First-principles data

| Formula | Space group | System | measured | Theory | Remark | Result |
|---|---|---|---|---|---|---|
| RuPd2NiSi4 | Pm | - | - | SevenNet-l3i5 (machine-learned potential) | - | formation energy from the elements -0.54 eV atom⁻¹ |
| wolframite-type NiMoO4 | - | - | NiMoO4 (C2/m): ordered moment 1.62 μB (for Ni, 1.5 K, neutron powder diffraction) | r2SCAN | - | max. atomic spin moment m_s 1.639 μB |
| Co8Fe4AlSi3 | Pm-3m | - | - | LDA | - | net magnetic moment μ 1.27 μB/atom |
| TaWIrNi5 | Amm2 | - | - | r2SCAN+rVV10 | - | volume per atom 12.2 A^3/atom |
| VRe7 | P4/mmm | - | - | PET-OMat-S (machine-learned potential) | - | volume per atom 14.9 A^3/atom |
| C14H20MnN2S10 | P-1 | - | - | rVV10 | - | net magnetic moment μ 0.11 μB/atom |
| Ti4CoCu8Al3 | P4/mmm | at 16 GPa | - | LDA | - | average DOS within approximately ±0.4 eV of the Fermi level 0.839 states/eV per atom; DOS spin polarization near E_F -8.31 %; max. atomic spin moment m_s 0.654 μB |
| L21 MnCo2Ge | - | +2% (111) biaxial strain | unstrained MnCo2Ge (Fm-3m): saturation moment per atom 1.28 μB | HSE06 | - | net magnetic moment μ 1.51 μB/atom |
| MoGa | Pm-3m | - | - | r2SCAN | - | formation energy from the elements 0.19 eV atom⁻¹ |
| RhPd4Zn5 | P4/mmm | - | - | MACE-MPA-0 (machine-learned potential) | - | lowest optical phonon frequency at Γ (imaginary shown as negative) 58.25 1/cm |
| Ag15P4S16Cl3 | I-43d | -3% (110) biaxial strain | - | r2SCAN+D3(BJ) | doubtful: the cells may differ in a second way, such as a distortion that only some of them made, so their differences needn't come from the stated change | computed E_gap 1.79 eV |
| Y8AsP3Sb4 | I4/mmm | - | - | PBEsol | - | average DOS within approximately ±0.4 eV of the Fermi level 0.143 states/eV per atom |